Computed values

Task: estimate the r2SCAN+U+rVV10 result for Mn3WO6 (R3).
Answer: ΔE<sub>f</sub> -2.14 eV atom⁻¹

Task: estimate the r2SCAN+D3 result for La3GdO4Cl4 (P4mm).
Answer: atomic volume 18.8 A^3/atom

Q: What does PBE give for Li<sub>2</sub>SO<sub>4</sub>·H<sub>2</sub>O (P2<sub>1</sub>)?
A: The atomic volume is 10.8 A^3/atom.
In the lab, Li2SO4·H2O (P21) shows a volume of 10.33 Å³/atom (diffraction).

Q: What does r2SCAN+U give for Na2NiF5 (Immm)?
A: The calculated lowest direct bandgap is 1.55 eV.

Q: What does r2SCAN+rVV10 give for Ca<sub>3</sub>Na<sub>2</sub>Sb<sub>4</sub> (P2<sub>1</sub>)?
A: The atomic volume is 29.6 A^3/atom.

Q: What does r2SCAN give for Cu<sub>4</sub>MgY (F-43m)?
A: The ΔE<sub>f</sub> is -0.22 eV atom⁻¹.

Task: estimate the r2SCAN result for Ir<sub>2</sub>BaB<sub>2</sub> (I4/mmm).
Answer: atomic volume 17.8 A^3/atom

Q: What does r2SCAN give for Hg<sub>2</sub>Li<sub>5</sub>As<sub>3</sub>Se<sub>12</sub> (P-4)?
A: The ΔE<sub>f</sub> is -0.50 eV atom⁻¹.

Task: estimate the r2SCAN result for IrW<sub>2</sub>Ta<sub>6</sub> (R-3).
Answer: crystallographic density D<sub>x</sub> 17.94 g cm⁻³, E<sub>compound</sub> − E<sub>competing</sub> phases 93 meV atom⁻¹, energy of cohesion 8.06 eV atom⁻¹ and density of states at the Fermi level 0.54 per eV per atom

Task: estimate the HSE06 result for CuNa<sub>2</sub>P (Cmcm).
Answer: net magnetic moment μ 0.00 μB per atom

Task: estimate the BEEF-vdW against the same mixture result for Ir<sub>2</sub>V (Pnma) (compare: mixture).
Answer: formation energy from competing phases (BEEF-vdW) 53 meV atom⁻¹

Q: What does HSE06 give for UAuAcO<sub>6</sub> (I-4)?
A: The calculated lowest direct bandgap is 3.40 eV.

Q: What does r2SCAN give for SrBC2Cl (#40)?
A: The net magnetic moment μ is 0.00 μB per atom.

Q: What does PBE give for SnS (I41md)?
A: The atomic volume is 25.7 A^3/atom.
When SnS (Pnma) is measured, the volume is 24.19 Å³/atom (diffraction).

Q: What does PBE give for V<sub>4</sub>La<sub>3</sub>O<sub>12</sub> (Pmmm)?
A: The crystallographic density D<sub>x</sub> is 5.90 g cm⁻³, the E<sub>compound</sub> − E<sub>competing</sub> phases is 49 meV atom⁻¹, the energy of cohesion is 6.63 eV atom⁻¹ and the density of states at the Fermi level is 0.18 per eV per atom.

Task: estimate the r2SCAN+rVV10 result for NaNiAs (P4/nmm).
Answer: atomic volume 17.5 A^3/atom